Task: estimate the DFT-r2SCAN result for Sr3TeO4Br2 in Amm2.
Answer: volume 21 Å³/atom

Task: estimate the r²SCAN+rVV10 result for BiInO2 in P63/mmc.
Answer: volume 17 Å³/atom

Task: estimate the r²SCAN+U+rVV10 result for V3BO6 in Pnma.
Answer: volume 10 Å³/atom

Q: What does DFT-r2SCAN give for Na2KPS4 in I-42m?
A: The volume is 25 Å³/atom.

Q: What does DFT-r2SCAN give for IrY3O6 in R-3?
A: The volume is 13 Å³/atom.

Q: What does r²SCAN+U give for MnCa2F6 in P-3m1?
A: The volume is 13 Å³/atom.

Q: What does r²SCAN+rVV10 give for AcBiSe in I4/mmm?
A: The volume is 32 Å³/atom.

Task: estimate the r²SCAN+rVV10 result for AlBaBO4 in Cm.
Answer: volume 13 Å³/atom

Q: What does DFT-r2SCAN give for Rh3Cr2 in I4/mmm?
A: The volume is 14 Å³/atom.

Task: estimate the r²SCAN+U result for Ti2AlO5 in Cmc2_1.
Answer: volume 11 Å³/atom

Task: estimate the DFT-r2SCAN result for Al3FeNb2 in P6_3/mmc.
Answer: volume 15 Å³/atom

Q: What does DFT-HSE06 give for NiMg3O4 in Pm-3m?
A: The volume is 9 Å³/atom.

Task: estimate the rev-vdW-DF2 result for SiBr2Cl2 in C2/c.
Answer: volume 31 Å³/atom

Task: estimate the DFT-r2SCAN result for inverse perovskite PbEu3O.
Answer: volume 25 Å³/atom

Task: estimate the DFT-r2SCAN result for PbNbTi2 in P4/mmm.
Answer: volume 19 Å³/atom

Q: What does DFT-r2SCAN give for Tb2BC in C2/m?
A: The volume is 19 Å³/atom.

Task: estimate the r²SCAN+U result for FeMg3O4 in C2/m.
Answer: volume 10 Å³/atom

Q: What does DFT-r2SCAN give for Al3Ti10Sb3 in Fmm2?
A: The volume is 18 Å³/atom.

Q: What does rev-vdW-DF2 give for SiICl2 in P-1?
A: The volume is 33 Å³/atom.

Q: What does DFT-r2SCAN give for MgB2O4 in C2/c?
A: The volume is 8 Å³/atom.

Q: What does DFT-r2SCAN give for Y2Ba3O6 in I4/mmm?
A: The volume is 19 Å³/atom.

Task: estimate the r²SCAN+U result for orthorhombic perovskite YLaO3.
Answer: volume 15 Å³/atom

Task: estimate the rev-vdW-DF2 result for monoclinic GeAs in C2/m.
Answer: volume 24 Å³/atom

Task: estimate the DFT-HSE06 result for Pt2CoK2S4 in C2/m.
Answer: volume 24 Å³/atom

Q: What does r²SCAN+rVV10 give for BiK2F5 in Pnma?
A: The volume is 17 Å³/atom.

Q: What does r²SCAN+rVV10 give for IrSbS in Pca2_1?
A: The volume is 18 Å³/atom.
Experiment gives it a volume of 18.23 Å³/atom (diffraction).

Q: What does DFT-r2SCAN give for PtCaGe in P2_13?
A: The volume is 22 Å³/atom.
As measured, PtCaGe (Pnma) has a volume of 19.59 Å³/atom (diffraction).

Task: estimate the revTPSS result for Zn2Ti Laves phase.
Answer: volume 14 Å³/atom
As measured, Zn2Ti (P63/mmc) has a volume of 15.19 Å³/atom (diffraction).

Task: estimate the DFT-r2SCAN result for GaNiTa4 in P4/mcc.
Answer: volume 16 Å³/atom

Task: estimate the DFT-r2SCAN result for GaNi3Mn in C2/c.
Answer: volume 12 Å³/atom

Task: estimate the DFT-r2SCAN result for ScAu8 in I4/mmm.
Answer: volume 18 Å³/atom

Q: What does r²SCAN+rVV10 give for hillite Ca2Zn(PO4)2·2H2O?
A: The volume is 10 Å³/atom.